Simulation summary

According to r2SCAN, Al1 Cr1 W1 [#62] has a V/N of 14.2 Å³/atom. According to r2SCAN+rVV10, C12H12CoN8 [#14] has a V/N of 9.1 Å³/atom. At the r2SCAN level, Ag1 Cu1 Mg1 Sc1 [#216] shows a V/N of 17.5 Å³/atom. According to r2SCAN, N2 Ru1 Sr2 [#139] has a V/N of 19.2 Å³/atom. At the r2SCAN level, H4 Pd1 Rb2 [#136] shows a V/N of 21.1 Å³/atom. Experimentally, it has a volume of 20.60 Å³/atom (diffraction). According to r2SCAN+rVV10, Li1 Pa2 Te6 Tl3 [#12] has a V/N of 34.5 Å³/atom. At the r2SCAN level, Ag1 Ru1 Sn4 [#140] shows a V/N of 21.4 Å³/atom. At the r2SCAN level, Cu8 Sn1 [#139] shows a V/N of 12.6 Å³/atom.